DFT results

compound & space group & case & expt. & functional & remark & result \\
\hline
Ag2NiGeSe4 & I-4 & spins alternating (001) planes & - & HISS & - & atomic volume 24.5 Å³/atom \\
AuAgCo$_{6}$In$_{4}$ & P3m1 & - & - & r²SCAN & - & net magnetic moment μ 0.85 μ_B/atom \\
TiNi$_{3}$ & P6$_{3}$/mmc & - & - & OFR2 & - & electronic DOS in a window of about ±0.2 eV centered on the Fermi energy 0.312 states/eV per atom \\
UAs & P63/mmc & - & - & GGA-PBEsol & without LO-TO splitting & top zone-centre optical mode 200 1/cm \\
Sr$_{3}$Fe$_{3}$Si$_{2}$NbO$_{14}$ & P321 & parallel magnetic moments & Sr3Fe3Si2NbO14 (P321): ordered moment 3.87 μB (for Fe, 1.8 K, neutron powder diffraction) & OFR2 & doubtful: differences from other cells or methods may come from unequal k-meshes, smearings or other settings & largest local magnetic moment (spin contribution) 3.931 Bohr magnetons \\
GaAl$_{2}$Se$_{3}$ & C2/m & - & - & SevenNet-0+D3(BJ) (machine-learned potential) & - & lowest optical-branch frequency at the BZ center (negative for an imaginary mode) 34.72 1/cm \\
Mn$_{4}$Co$_{8}$ZnIn$_{3}$ & Pm$\bar{3}$m & -0.5% isotropic strain within the (110) plane & - & PET-OMat-S (machine-learned potential) & - & strain energy E$_{s}$ 0.592 meV/atom; mean in-plane stress (negative in compression) -1.486 GPa \\
MoWPt$_{4}$Si$_{6}$ & Pm & -3% isotropic strain within the (001) plane & - & HSE & - & electronic DOS in a window of about ±0.4 eV centered on the Fermi energy 0.161 states/eV per atom \\
Ag$_{2}$AuCu$_{5}$ & Amm2 & at 15 GPa & - & GGA-PBEsol & - & reflectance at 589 nm 72.07 %; Im(ñ) at 589 nm 3.364; Im(ñ) at 193 nm 1.466 \\
MgLi2SnS4 & P-42m & - & - & r²SCAN & - & calculated band gap E$_{g}$ 2.27 eV \\
Hf$_{4}$ZrS$_{9}$Se & P3m1 & - & - & SevenNet-l3i5+D3(BJ) (machine-learned potential) & - & G$_{Hill}$ 27.71 GPa; VRH-averaged elastic modulus E 68.79 GPa; C11 130.5 GPa; C12 33.51 GPa; C13 15.34 GPa; C33 53.20 GPa \\
SrPtS2O & Cmcm & - & - & HISS+SOC & - & calculated band gap E$_{g}$ 1.90 eV \\
Mo3Ag4Cu & P2/m & - & - & r²SCAN & - & formation enthalpy 0.53 eV atom⁻¹ \\
LuScGe$_{2}$O$_{7}$ & C2 & - & - & MACE-MPA-0+D3(BJ) (machine-learned potential) & - & atomic volume 13.0 Å³/atom \\
VFe$_{2}$C & Pna2$_{1}$ & ε = -2.25% along [100], all other strain components zero & - & GGA-PBEsol & - & average distance from each atom to its closest neighbor 1.959 Å; d$_{min}$(C–first shell) 1.907 Å; maximum distance from C to its first-shell neighbors 2.392 Å \\
IrRhPb$_{4}$ & P4/mmm & - & - & BLYP & - & atomic volume 27.0 Å³/atom \\
TaS$_{2}$ (tantalum(IV) sulfide) & P2$_{1}$/c & - & TaS2 (Fmm2): volume 35.06 Å³/atom (diffraction) & r²SCAN & - & atomic volume 20.3 Å³/atom \\
Mg$_{2}$InN & R$\bar{3}$m & - & - & GGA-PBEsol & - & incompressibility 65 GPa \\
SrPdCu$_{4}$ & P$\bar{6}$m2 & +1.5% isotropic strain within the (0001) plane & - & r²SCAN & - & length of lattice vector a 5.313 Å; lattice parameter c 4.061 Å; density ρ 7.496 g/cm³; average distance from each atom to its closest neighbor 2.617 Å; d$_{min}$(Pd–first shell) 2.575 Å; maximum distance from Pd to its first-shell neighbors 2.575 Å \\
CoIrNi2Cu2 & C2/m & - & - & PBEsol+DMFT & - & largest persistent d-electron local moment in the paramagnet 1.215 Bohr magnetons; largest instantaneous d-electron local moment 1.713 Bohr magnetons; mass enhancement m*/m 2.308 \\
AuSnP & C2 & at the lattice parameters of AuSnAs & - & r²SCAN & - & electronic DOS in a window of about ±0.2 eV centered on the Fermi energy 0.075 states/eV per atom \\
SnBiSe$_{3}$ & R$\bar{3}$ & -1.6% isotropic strain within the (0001) plane & - & rev-vdW-DF2 & - & atomic volume 28.9 Å³/atom \\
Co$_{2}$Ru$_{4}$Ni$_{6}$Cu$_{3}$ & C2/m & -2.25% uniaxial deformation along [010] & - & GGA-PBEsol & - & electronic DOS in a window of about ±0.4 eV centered on the Fermi energy 1.195 states/eV per atom; degree of spin polarisation around E$_{F}$ -13.12 %; largest local magnetic moment (spin contribution) 0.969 Bohr magnetons; strain energy E$_{s}$ 5.734 meV/atom; stress along the uniaxial loading direction (positive for tension) -7.408 GPa \\
ZrTiSnSe6 & P3m1 & - & - & LDA & - & electronic DOS in a window of about ±0.2 eV centered on the Fermi energy 0.177 states/eV per atom \\